Calculated properties

We ran HSE06 on rhombohedral AuGd15Ca8O32 (space group R-3m) (remark: the magnetic order is undecided) and found that its largest local moment is 6.87 μB, its saturation magnetic polarisation J_s is 0.24 T and its ferromagnetic stabilization energy relative to the lowest competing magnetic order is -4 meV per magnetic atom.

When orthorhombic UThCu2N2Se2 (space group Pmma) is calculated with HSE06, the largest local moment is 1.65 μB, the saturation magnetic polarisation J_s is 0.00 T and the ferromagnetic stabilization energy relative to the lowest competing magnetic order is -2 meV per magnetic atom.

When trigonal Ru2SrO6 (space group P-31m) is calculated with r2SCAN, the largest local moment is 1.41 μB, the saturation magnetic polarisation J_s is 0.00 T and the ferromagnetic stabilization energy relative to the lowest competing magnetic order is -207 meV per magnetic atom. In the lab, it shows an ordered moment of 1.34 μB (for Ru, 40 K, neutron powder diffraction).

When rhombohedral Zn5Hf3 (space group R-3m) is calculated with r2SCAN, the largest local moment is 0.60 μB, the saturation magnetic polarisation J_s is 0.22 T, the Fermi-level spin polarization magnitude is 11 % and the ferromagnetic stabilization energy relative to the lowest competing magnetic order is 22 meV per magnetic atom.

When rhombohedral TaSeS (space group R3m) is calculated with r2SCAN+rVV10 (remark: the magnetic order is undecided), the largest local moment is 0.32 μB, the saturation magnetic polarisation J_s is 0.13 T, the Fermi-level spin polarization magnitude is 48 % and the ferromagnetic stabilization energy relative to the lowest competing magnetic order is 1 meV per magnetic atom.

When PtAl7F24 (space group P-1) is calculated with r2SCAN (remark: the magnetic order is undecided), the largest local moment is 0.57 μB, the saturation magnetic polarisation J_s is 0.03 T and the ferromagnetic stabilization energy relative to the lowest competing magnetic order is 0.0 meV per magnetic atom.

When tetragonal CdFe3 (space group P42/mcm) is calculated with r2SCAN, the largest local moment is 2.96 μB, the saturation magnetic polarisation J_s is 1.70 T, the Fermi-level spin polarization magnitude is 53 % and the ferromagnetic stabilization energy relative to the lowest competing magnetic order is 54 meV per magnetic atom.

We ran r2SCAN on cubic RuCoTa2 (space group Fm-3m) and found that its largest local moment is 1.68 μB, its saturation magnetic polarisation J_s is 0.43 T, its Fermi-level spin polarization magnitude is 51 % and its ferromagnetic stabilization energy relative to the lowest competing magnetic order is 28 meV per magnetic atom.

We ran r2SCAN on orthorhombic Fe11Mn9Ge12 (space group Amm2) and found that its largest local moment is 3.47 μB, its saturation magnetic polarisation J_s is 1.49 T, its Fermi-level spin polarization magnitude is 32 % and its ferromagnetic stabilization energy relative to the lowest competing magnetic order is 13 meV per magnetic atom.

When tetragonal Al5Mn8MgS (space group I4/mmm) is calculated with r2SCAN, the largest local moment is 3.20 μB, the saturation magnetic polarisation J_s is 0.00 T and the Fermi-level spin polarization magnitude is 0.00 %.

When triclinic ReGa7ZnAg7Te4S12 (space group P1) is calculated with r2SCAN, the largest local moment is 0.33 μB, the saturation magnetic polarisation J_s is 0.00 T and the ferromagnetic stabilization energy relative to the lowest competing magnetic order is -306 meV per magnetic atom.

We ran r2SCAN on monoclinic Nb8Ta4Cu13O36 (space group C2/m) and found that its largest local moment is 0.07 μB, its saturation magnetic polarisation J_s is 0.01 T, its Fermi-level spin polarization magnitude is 81 % and its ferromagnetic stabilization energy relative to the lowest competing magnetic order is 8.2 meV per magnetic atom.

We ran r2SCAN+rVV10 on tetragonal Ba40MoGeBi14O16 (space group I4/mmm) and found that its largest local moment is 4.57 μB, its saturation magnetic polarisation J_s is 0.00 T and its ferromagnetic stabilization energy relative to the lowest competing magnetic order is -3 meV per magnetic atom.

We ran r2SCAN+U on BaMn(PO4)2 (space group C2/m) and found that its largest local moment is 2.54 μB, its saturation magnetic polarisation J_s is 0.00 T and its ferromagnetic stabilization energy relative to the lowest competing magnetic order is -5 meV per magnetic atom.

When monoclinic Fe3WB4 (space group Pm) is calculated with r2SCAN, the largest local moment is 2.54 μB, the saturation magnetic polarisation J_s is 1.13 T, the Fermi-level spin polarization magnitude is 34 % and the ferromagnetic stabilization energy relative to the lowest competing magnetic order is 7 meV per magnetic atom.

We ran r2SCAN+rVV10 on tetragonal Sn7MoMg8Sb16 (space group P-4) (remark: the magnetic order is undecided) and found that its largest local moment is 1.50 μB, its saturation magnetic polarisation J_s is 0.02 T and its ferromagnetic stabilization energy relative to the lowest competing magnetic order is 0.0 meV per magnetic atom.

We ran r2SCAN+U on tetragonal Mo2Y2O7 (space group I41/a) and found that its largest local moment is 1.15 μB, its saturation magnetic polarisation J_s is 0.34 T and its ferromagnetic stabilization energy relative to the lowest competing magnetic order is 10 meV per magnetic atom.

When Gd2ZrO5 (space group Cmcm) is calculated with r2SCAN+rVV10, the largest local moment is 6.83 μB, the saturation magnetic polarisation J_s is 0.00 T and the ferromagnetic stabilization energy relative to the lowest competing magnetic order is -4 meV per magnetic atom.

When orthorhombic Au2Ir3Mn2V (space group Pmma) is calculated with r2SCAN (remark: the magnetic order is undecided), the largest local moment is 3.99 μB, the saturation magnetic polarisation J_s is 0.00 T, the Fermi-level spin polarization magnitude is 0.00 % and the ferromagnetic stabilization energy relative to the lowest competing magnetic order is -107 meV per magnetic atom.

We ran r2SCAN on tetragonal Fe3MnN4 (space group P-4m2) and found that its largest local moment is 3.17 μB, its saturation magnetic polarisation J_s is 0.12 T, its Fermi-level spin polarization magnitude is 59 % and its ferromagnetic stabilization energy relative to the lowest competing magnetic order is -238.4 meV per magnetic atom.

When monoclinic Mn2Ca5N6 (space group Pm) is calculated with r2SCAN, the largest local moment is 0.79 μB, the saturation magnetic polarisation J_s is 0.00 T and the ferromagnetic stabilization energy relative to the lowest competing magnetic order is -2 meV per magnetic atom.

When orthorhombic Sc24GeTe12S23 (space group Pmm2) is calculated with HSEsol (remark: the magnetic order is undecided), the largest local moment is 0.44 μB and the saturation magnetic polarisation J_s is 0.02 T.

When tetragonal Pt2FeCr (space group I4/mmm) is calculated with r2SCAN, the largest local moment is 3.33 μB, the saturation magnetic polarisation J_s is 0.06 T, the Fermi-level spin polarization magnitude is 67 % and the ferromagnetic stabilization energy relative to the lowest competing magnetic order is -275 meV per magnetic atom.

We ran r2SCAN on orthorhombic Nb2AgSe4 (space group Cmcm) (remark: the magnetic order is undecided) and found that its largest local moment is 0.35 μB, its saturation magnetic polarisation J_s is 0.00 T and its ferromagnetic stabilization energy relative to the lowest competing magnetic order is -22 meV per magnetic atom.

When SrCaY2Co2Ru2Si4 (space group P4mm) is calculated with r2SCAN (remark: the magnetic order is undecided), the largest local moment is 0.91 μB, the saturation magnetic polarisation J_s is 0.08 T, the Fermi-level spin polarization magnitude is 4 % and the ferromagnetic stabilization energy relative to the lowest competing magnetic order is 0.0 meV per magnetic atom.

We ran r2SCAN+rVV10 on tetragonal Sr3KN6 (space group P4/nmm) and found that its largest local moment is 0.26 μB, its saturation magnetic polarisation J_s is 0.00 T and its Fermi-level spin polarization magnitude is 0.00 %.

When cubic TiMn2Ge (space group Fm-3m) is calculated with r2SCAN, the largest local moment is 3.16 μB, the saturation magnetic polarisation J_s is 1.00 T and the Fermi-level spin polarization magnitude is 15 %.

When triclinic Nb6HgS14 (space group P1) is calculated with r2SCAN+rVV10 (remark: the magnetic order is undecided), the largest local moment is 0.07 μB, the saturation magnetic polarisation J_s is 0.00 T and the ferromagnetic stabilization energy relative to the lowest competing magnetic order is 0.0 meV per magnetic atom.

When monoclinic Ni4Sr3 (space group C2/m) is calculated with r2SCAN+rVV10 (remark: the magnetic order is undecided), the largest local moment is 0.43 μB, the saturation magnetic polarisation J_s is 0.06 T, the Fermi-level spin polarization magnitude is 27 % and the ferromagnetic stabilization energy relative to the lowest competing magnetic order is 0.0 meV per magnetic atom.

When hexagonal Ir9Co5Mn2 (space group P-6m2) is calculated with r2SCAN, the largest local moment is 3.32 μB, the saturation magnetic polarisation J_s is 0.32 T, the Fermi-level spin polarization magnitude is 51 % and the ferromagnetic stabilization energy relative to the lowest competing magnetic order is -12 meV per magnetic atom.

We ran r2SCAN on cubic ZnPtCoTa (space group F-43m) and found that its largest local moment is 1.72 μB, its saturation magnetic polarisation J_s is 0.00 T, its Fermi-level spin polarization magnitude is 0.00 % and its ferromagnetic stabilization energy relative to the lowest competing magnetic order is -7 meV per magnetic atom.

When monoclinic Mn11Na4O24 (space group C2/m) is calculated with r2SCAN+U (remark: the magnetic order is undecided), the largest local moment is 2.70 μB, the saturation magnetic polarisation J_s is 0.80 T and the ferromagnetic stabilization energy relative to the lowest competing magnetic order is 0.0 meV per magnetic atom.